NaNCO (space group R3m)
functional: r2SCAN
mean electron mass: 0.63 electron masses

CdPbS2 (space group P-4m2), on the lattice of CdHgS2
functional: PBEsol
mean electron mass: 0.44 electron masses

antifluorite Li$_2$Te
functional: PBEsol+SOC
mean electron mass: 0.35 electron masses

Cu2O (space group Pn-3m), +1% biaxial strain in the (001) plane, other dimensions held
functional: RPBE
mean electron mass: 0.94 electron masses
experiment: unstrained Cu2O (cuprite, Pn-3m): electron mass 0.99 m_e (polaron mass, uncorrected)

ZnTe (space group F$\bar{4}$3m), +3% uniaxial strain along [111], other dimensions held
functional: PBEsol
mean electron mass: 0.08 electron masses
experiment: unstrained ZnTe (F-43m): electron mass 0.13 m_e

cubic SrF2 (space group Fm-3m), at 5 GPa
functional: SCAN
mean electron mass: 0.52 electron masses

cubic BAs (space group F-43m), +3% biaxial strain in the (001) plane, other dimensions held
functional: GFN1-xTB (tight binding)
mean electron mass: 0.39 electron masses

fluorite CdF$_2$ (space group Fm$\bar{3}$m), at 10 GPa
functional: LDA
mean electron mass: 0.38 electron masses
experiment: CdF2 (Fm-3m) at ambient pressure: electron mass 0.4 m_e